{"compound": "fluorite-type SrCl2", "space_group": "Fm-3m", "method": "r²SCAN+rVV10", "zone-center TO phonon frequency [cm⁻¹]": 147, "lab value": "zone-centre TO phonon = 138 cm⁻¹ (fluorite, single crystal, 300 K, infrared reflectivity)"}
{"compound": "Pd₂In₃", "space_group": "P3̄m1", "method": "revPBE", "enthalpy of formation [eV atom⁻¹]": -0.45, "lab value": "formation enthalpy = -276.2 kJ/mol (powder, 320 K, liquid-tin solution calorimetry)"}
{"compound": "rock-salt SnTe", "space_group": "Fm-3m", "method": "optB88-vdW", "remark": "negative for an imaginary frequency, so the structure is unstable in this method; without LO-TO splitting", "ω_max(Γ) [cm⁻¹]": -50, "lab value": "zone-centre TO phonon = 3.2 meV (rock salt, 4 K)"}
{"compound": "barium magnesium fluoride (BaMgF₄)", "space_group": "Cmc2₁", "method": "PBE", "incompressibility [GPa]": 57, "lab value": "bulk modulus = 60.65 GPa (orthorhombic, 293 K, adiabatic, Hill average of single-crystal constants, ultrasonic pulse)"}
{"compound": "CaZn₂", "space_group": "Imma", "method": "revTPSS", "orientation-averaged shear modulus G [GPa]": 28.0, "polycrystalline Young's modulus E [GPa]": 71.0, "Poisson's ratio of a randomly oriented polycrystal": 0.268, "C11 [GPa]": 118, "C12 [GPa]": 13.8, "C13 [GPa]": 36.4}
{"compound": "HfAu₂", "space_group": "I4/mmm", "method": "rVV10", "lattice parameter a [Å]": 3.600, "cell parameter along the c axis [Å]": 8.878, "lab value": "a = 3.527, c = 8.663 Å (MoSi2 type)"}
{"compound": "Ni3Sn-type Sc₃In", "method": "r²SCAN0", "lattice parameter a [Å]": 6.389, "cell parameter along the c axis [Å]": 5.226, "lab value": "a = 6.421, c = 5.183 Å (diffraction)"}
{"compound": "TlSe-type thallium indium diselenide", "method": "rev-vdW-DF2", "calculated smallest direct gap [eV]": 0.60, "lab value": "smallest direct gap = 1.36 eV (TlSe type, single crystal, forbidden direct transition, extrapolated to zero pressure, optical absorption)"}
{"compound": "Ag₃CuS₂", "space_group": "I4₁/amd", "method": "vdW-DF-cx", "enthalpy of formation [eV atom⁻¹]": -0.06}
{"compound": "rock-salt tantalum carbide", "space_group": "Fm3̄m", "method": "r2SCAN", "incompressibility [GPa]": 341, "lab value": "bulk modulus = 330 GPa (298 K, isothermal)"}
{"compound": "LaIr3", "space_group": "R-3m", "method": "r²SCAN+D3", "average volume per atom [A^3/atom]": 18.3}
{"compound": "orthorhombic silver sulphate", "space_group": "Fddd", "method": "SCAN", "average volume per atom [A^3/atom]": 13.6, "lab value": "volume = 13.40 Å³/atom (diffraction)"}
{"compound": "hexagonal cadmium sulphide", "system": "structure relaxed with r2SCAN+rVV10", "method": "CAM-B3LYP", "calculated smallest direct gap [eV]": 4.80, "lab value": "band gap = 2.5 eV"}
{"compound": "K₃Cu₃Th₂S₇", "space_group": "Cmcm", "method": "r²SCAN0", "calculated smallest direct gap [eV]": 3.30, "lab value": "optical gap = 2.49 eV (at an unstated temperature, by optical spectroscopy)"}
{"compound": "Ni₂MnIn", "space_group": "Fm3̄m", "method": "PBE0", "local spin moment on Ni [Bohr magnetons]": 0.96, "local spin moment on Mn [Bohr magnetons]": 4.19, "lab value": "ordered moment = 0.2 μB (for Ni, 50 K, neutron powder diffraction), ordered moment = 3.7 μB (for Mn, 15 K, XMCD)"}
{"compound": "ZrTe₃O₈", "space_group": "Ia3̄", "method": "LDA", "average volume per atom [A^3/atom]": 13.9, "lab value": "volume = 15.06 Å³/atom (293 K, diffraction)"}
{"compound": "CrF2", "space_group": "P21/c", "method": "rVV10", "average volume per atom [A^3/atom]": 13.3, "lab value": "volume = 12.96 Å³/atom (diffraction)"}
{"compound": "rock-salt chromium nitride", "method": "PBE0", "C33 [GPa]": 638, "C44 [GPa]": 179, "C66 [GPa]": 179}
{"compound": "fluorapatite (calcium fluoride phosphate)", "method": "r²SCAN0", "orientation-averaged shear modulus G [GPa]": 47.2, "polycrystalline Young's modulus E [GPa]": 122, "Poisson's ratio of a randomly oriented polycrystal": 0.293, "C11 [GPa]": 158, "C12 [GPa]": 50.1, "C13 [GPa]": 68.8, "lab value": "shear modulus = 46.4 GPa (apatite, powder, natural mineral, isotropic compact, extrapolated from high pressure to full density, ultrasonic wave propagation), Young's modulus = 120 GPa (single crystal), Poisson's ratio = 0.28 (apatite, powder, natural mineral, isotropic compact, extrapolated from high pressure to full density, ultrasonic wave propagation), C11 = 139 GPa (apatite), C12 = 44.5 GPa (fluorapatite, single crystal, 298 K), C13 = 56 GPa (fluorapatite, 298 K)"}
{"compound": "tetragonal TlInTe2", "space_group": "I4/mcm", "method": "optB86b-vdW", "average volume per atom [A^3/atom]": 32.7, "lab value": "volume = 32.38 Å³/atom (diffraction)"}
{"compound": "thenardite-type cadmium orthosilicate", "method": "vdW-DF-cx", "incompressibility [GPa]": 124, "lab value": "bulk modulus = 119.5 GPa (by diffraction, on a single crystal)"}
{"compound": "sodium bromate (NaBrO₃)", "space_group": "P2₁3", "method": "LDA", "incompressibility [GPa]": 41, "lab value": "bulk modulus = 30.8 GPa (298 K, adiabatic)"}
{"compound": "LiBaB₉O₁₅", "space_group": "R3̄c", "method": "PBE0", "calculated energy gap [eV]": 8.17}
{"compound": "cubic perovskite barium zirconate", "method": "revTPSS", "orientation-averaged shear modulus G [GPa]": 97.7, "polycrystalline Young's modulus E [GPa]": 243, "Poisson's ratio of a randomly oriented polycrystal": 0.244, "C11 [GPa]": 316, "C12 [GPa]": 79.9, "C13 [GPa]": 79.9, "lab value": "shear modulus = 97.2 GPa (polycrystal, 96% dense, 298 K), Young's modulus = 240.5 GPa (polycrystal, 96% dense, 298 K), Poisson's ratio = 0.31"}